With r²SCANh, we obtain for antiferroelectric orthorhombic lead hafnate a static dielectric constant ε0 of 93.8. Experiment gives it a static permittivity of 120 (powder, dielectric measurement at room temperature).
With HSE06+D3, we obtain for orthorhombic europium manganite a magnetic moment of 0.40 Bohr magnetons per atom.
Calculations on chalcopyrite AgGaSe2 (I-42d) with HSEsol yield a high-frequency dielectric constant of 7.14. In experiments on it, the electronic permittivity is 6.8 (298 K).
With r²SCANh, we obtain for orthorhombic cesium sulfate (Pnma) (remark: the highest of several in any direction) a longitudinal optical phonon frequency at the Γ point of 1175 cm^-1.
Calculations on B1 lanthanum phosphide with RPBE yield a heat of formation of -1.59 eV per atom. As measured, LaP (Fm-3m) has a formation enthalpy of -72.2 kcal/mol (NaCl type).
With revPBE+D3, we obtain for Tm2CdS4 thiospinel (remark: 4f levels left out) a theoretical smallest direct band-gap energy Eg,dir of 1.21 eV. When it is measured, the band gap is 2.4 eV (spinel).
Calculations on hexagonal tungsten tetraboride (P63/mmc) with r²SCAN+D3 yield an elastic constant C33 of 1037 GPa, an elastic constant C44 of 182 GPa and an elastic constant C66 of 236 GPa.
With r²SCAN+D4, we obtain for EuF3 (Pnma) a V/N of 12.7 Å³ per atom. When it is measured, the volume is 12.74 Å³/atom (diffraction).